Simulation summary

Q: What does PBE+U give for PtV2Nb2O9 (space group Cmc21, orthorhombic)?
A: The magnetic moment is 0.00 μ_B/atom.

Q: What does DFT (PBE) give for 6H-perovskite LaBa3Ru2O9?
A: The magnetic moment is 0.20 μ_B/atom.

Task: estimate the DFT-LDA result for Mn2ZrTiO6 (space group R3, rhombohedral).
Answer: magnetic moment 0.00 μ_B/atom

Q: What does WC give for tetrataenite (NiFe) (shear strain of +1.8% between the [110] and [001] directions)?
A: The magnetic moment is 1.57 μ_B/atom.
As measured, unstrained Fe0.5Ni0.5 (alloy, Fm-3m) has a saturation moment per atom of 1.65 μB (magnetisation).

Q: What does PBE+D3(BJ) give for TiVCl6 (space group P-31m) (-1.6% uniaxial strain along [0001])?
A: The magnetic moment is 0.25 μ_B/atom.

Q: What does LAK give for Fe2PtNi (space group Pmmm, orthorhombic)?
A: The magnetic moment is 1.76 μ_B/atom.

Task: estimate the DFT (PBE) result for hexagonal Gd2O3 (space group P-3m1, trigonal) (-3% strain along [11-20], no Poisson relaxation).
Answer: magnetic moment 2.80 μ_B/atom

Task: estimate the r2SCAN meta-GGA result for Rb2TaVO6 (space group C2/m, monoclinic).
Answer: magnetic moment 0.00 μ_B/atom